Calculated properties

K4LiAlF8 (C2/m) | HSE06@PBE | calculated band gap 7.9 eV
ordered ReSSe0.5Te0.5, isolated sheet | r²SCAN (remark: doubtful) | work function 3.9 eV
MgAg2 (Immm, No. 71), -1.5% [001] uniaxial strain | WC | density of states within about 0.2 eV of the Fermi level 0.289 states/eV per atom | mean Fermi velocity 12.40 10⁵ m/s
TiSiC2 (P63mc, No. 186), under 4 GPa | PBE (remark: without LO-TO splitting) | top optical phonon 799 cm-1
ordered Ga0.5Al0.5N (P3m1, No. 156), ε = -2.25% along [0001], all other strain components zero | PBE | calculated smallest direct gap 2.904 eV
ordered ZnS0.5Te0.5 (P3m1, No. 156), under 1 GPa | PET-MAD-S 1.6 (machine-learned potential) | volume 24 Å³/atom
NaSr3VO6 (R-3c, No. 167) | r²SCAN | largest spin moment on one atom 0.000 μB
lead hafnate (I4/m, No. 87) | MACE-MPA-0 (machine-learned potential) | volume 18 Å³/atom; vs experiment: PbHfO3 (Pbam): volume = 13.97 Å³/atom (diffraction)
SiWO5 (I4mm, No. 107), under 6 GPa | PET-OMAD-S (machine-learned potential) | volume 14 Å³/atom
MoReS4, isolated sheet, biaxial in-plane strain ε = -0.75% | LDA | density of states within about 0.2 eV of the Fermi level 0.471 states/eV per atom | energy relative to the unstrained cell 0.913 meV/atom | mean in-plane stress, positive in tension -0.963 N/m
HfGeSi4N8 (Pm) | PBEsol | bulk modulus 199 GPa
K2CoSi2O6 (C2221, No. 20) | PBE+U | energy of formation -2.7 eV/atom
W4CoNi (R-3m) | EAM (force field) (remark: doubtful: it relaxed to a cell whose proportions differ from the given one's by over 8%; without LO-TO splitting) | top optical phonon 261 cm-1
MoZr2SiO8 (P-42m), at 7.5 GPa | PBEsol | density of states within about 0.4 eV of the Fermi level 0.252 states/eV per atom
ordered SnS0.5Se0.5 (Pmn21, No. 31), +1.5% (010) biaxial strain | HSE06 | calculated smallest direct gap 1.415 eV
HfSSe (P3m1, No. 156) | PBE+D3(BJ) | elastic constant C33 44.69 GPa | elastic constant C44 12.77 GPa
NbMoS2Se2 (P3m1, No. 156), -1.6% (0001) biaxial strain | PBEsol | density of states within about 0.2 eV of the Fermi level 0.459 states/eV per atom
pyrochlore indium germanate, -1% (001) biaxial strain | r²SCAN (remark: doubtful) | hole mass (harmonic mean over directions) 1.799 m_e
Sb2SeTe2, sheet, +0.75% uniaxial strain along a shortest lattice vector | PBEsol (remark: doubtful) | hole mass (harmonic mean over directions) 0.608 m_e
InGa5N6 (Cm), -1% biaxial strain in the (001) plane | GFN1-xTB (tight binding) | energy relative to the unstrained cell 1.342 meV/atom | mean in-plane stress, positive in tension -1.611 GPa
gadolinium(III) chloride (P63/m, No. 176), +1% [0001] uniaxial strain | PBEsol | lattice constant a 7.282 Å | lattice constant c 4.085 Å | density 4.666 g/cm³ | mean distance to the nearest neighbour 2.800 Å | shortest distance from Gd to its first shell of neighbours 2.800 Å | longest distance from Gd to its first shell of neighbours 2.879 Å; vs experiment: unstrained GdCl3 (hexagonal, P63/m): a = 7.363, c = 4.105 Å, density = 4.52 g/cm³ (273 K)
zirconium ditelluride (P-3m1, No. 164), under 3 GPa | PBE+D3(BJ) | volume 26 Å³/atom
GaAlNP (R3m, No. 160), under 4 GPa | PW91 | calculated band gap 0.0 eV
2H-barium manganite (P63/mmc, No. 194), under 3 GPa | PBE (remark: not the ground state) | net moment 0.6 μB/atom
ordered Ga0.5Al0.5As0.5Sb0.5 (R3m, No. 160), +1.6% (0001) biaxial strain | LDA | calculated band gap 0.0 eV
Ga (Cmce), -4.5% biaxial strain in the (001) plane, other dimensions held | PBEsol (remark: without LO-TO splitting) | top optical phonon 274 cm-1; vs experiment: unstrained Ga (Cmce): highest zone-centre phonon = 246 cm⁻¹ (Raman scattering)
CsPbClBr2 (P4/mmm, No. 123), under 1 GPa | WC | volume 38 Å³/atom
4H-germanium (P63/mmc, No. 194), +1.2% (0001) biaxial strain | PET-OMat-S (machine-learned potential) (remark: without LO-TO splitting) | top optical phonon 272 cm-1; vs experiment: unstrained Ge (diamond, Fd-3m): highest zone-centre phonon = 300.7 cm⁻¹ (single crystal, 298 K, Raman scattering)
BeLa2Sb2Te (P-6m2, No. 187) | PBE | lowest optical phonon at the zone centre (negative if imaginary) 20.93 cm⁻¹
Mg2CrCo5B2 (P4/mbm, No. 127) | PBE | largest spin moment on one atom 1.030 μB
ordered Sn0.5Ge0.5S0.5Te0.5 (R3m, No. 160), shear strain of +1.12% between the [1-100] and [0001] directions | SCAN | mean electron mass 0.20 m_e
Ge2N2O (Cmc21, No. 36) | HSE06@PBE | calculated band gap 4.0 eV